First-principles data

Compound; Symmetry; Case; Functional; Remark; Calculated minimum direct band gap [eV]; experiment
Y3Sc4N7; Cm; -; PBE; doubtful: the gap is so narrow that the bands may be crossed or inverted; 0.721; -
cuprous bromide-IV; -; -; HSE06; -; 2.441; CuBr (cubic, F-43m): band gap 2.94 eV (300 K, direct)
tetragonal SnSiGe2; No. 115; +3.6% [001] uniaxial strain; HSE06; -; 0.255; -
B2NP; Cmm2; at 3 GPa; PBEsol+D3(BJ); doubtful: the gap is so narrow that the bands may be crossed or inverted; 0.744; -
AgSbBr4; -; sheet; LDA; -; 1.266; -
monoclinic In3AlN4; No. 6; ε_biax = +1.5% in the (100) plane, all other strains zero; PBE0@PBE; -; 1.883; -
monoclinic In2GaP3; No. 8; -1% equibiaxial strain in (001); PBE0@PBE; -; 2.352; -
Cd3HgS4; P3m1; -2% uniaxial strain along [11-20]; r2SCAN; -; 0.884; -
Ge5Si7; P3m1; -1% biaxial strain in the (10-10) plane; PBE; doubtful: the gap is so narrow that the bands may be crossed or inverted; 0.244; -
orthorhombic SnSi5; No. 44; -1% equibiaxial strain in (001); GW (G0W0 from PBE); -; 1.066; -
orthorhombic MgCdHF3; No. 63; +1.5% equibiaxial strain in (001); AM05; -; 4.422; -
monoclinic In4Ga4P5As3; No. 8; uniaxially strained by +1.6% along [010], zero transverse strain; HSE06; -; 0.946; -
monoclinic Cd4SeSTe2; No. 6; +2.4% equibiaxial strain in (001); HSE06; -; 0.484; -
monoclinic Y3Sc2AlN6; No. 8; -; r2SCAN; -; 0.949; -
rhombohedral InAlS3; No. 161; shear strain of +3% between the [11-20] and [0001] directions; PBE; -; 1.496; -
rhombohedral GaAlO3; No. 155; -; LDA (VWN); -; 4.160; GaAlO3 (alloy, R-3c): band gap 6.45 eV (film, XPS energy-loss onset)
Ga2TeSe; -; 2D sheet; HSE06; -; 2.502; -
chalcopyrite zinc tin phosphide; -; uniaxially strained by +3% along [001], zero transverse strain; GLLB-SC; -; 1.379; unstrained ZnSnP2 (I-42d): band gap 1.66 eV
trigonal Ga2AlBN4; No. 156; -; HSE06@PBE; -; 4.404; -
monoclinic BiSb3SeTe5; No. 8; -1.2% equibiaxial strain in (100); HSE06@PBE; doubtful: the gap is so narrow that the bands may be crossed or inverted; 0.122; -
trigonal Mg3CdZn2O6; No. 156; at 7.5 GPa; mBJ; -; 3.342; -
trigonal SnPb2SeTe2; No. 164; +2.4% [11-20] uniaxial strain; PBE0; -; 1.058; -
scheelite-type HfSiO4; I41/a; -; PBEsol; -; 4.930; -
t-zirconium dioxide; -; at 6 GPa; HSE06@PBE; -; 6.179; ZrO2 (tetragonal, P42/nmc): smallest direct gap 5.87 eV (film, nanostructure, 5 nm layers in Al2O3 nanolaminate, Al2O3 absorption subtracted, optical transmission and reflection)